Task: estimate the r2SCAN+rVV10 result for C8H19AlCl2N2 (space group P21, No. 4).
Answer: volume per atom 9.3 A^3/atom
In experiments on it, the volume is 9.81 Å³/atom (100 K, diffraction).

Task: estimate the r2SCAN+rVV10 result for rubidium nickel uranium telluride (RbNiUTe3) (space group P21/m, No. 11).
Answer: volume per atom 33.4 A^3/atom

Q: What does r2SCAN meta-GGA give for CoRh3Ir12 (space group P4/mmm)?
A: The volume per atom is 13.9 A^3/atom.

Task: estimate the r2SCAN meta-GGA result for Hf3NiGa2Al3 intermetallic (space group P-62m, No. 189).
Answer: volume per atom 16.5 A^3/atom

Task: estimate the r2SCAN+U result for sodium cerium chromium fluoride (Na2CeCrF8) (space group P-1, No. 2).
Answer: volume per atom 13.7 A^3/atom

Task: estimate the r2SCAN meta-GGA result for Pd3PtCu intermetallic (space group P21/m, No. 11).
Answer: volume per atom 14.5 A^3/atom

Q: What does r2SCAN meta-GGA give for SrMg2AuGa (space group I4mm)?
A: The volume per atom is 23.9 A^3/atom.

Q: What does r2SCAN meta-GGA give for Fr3Lu(PO4)2 (space group P-3m1, No. 164)?
A: The volume per atom is 18.0 A^3/atom.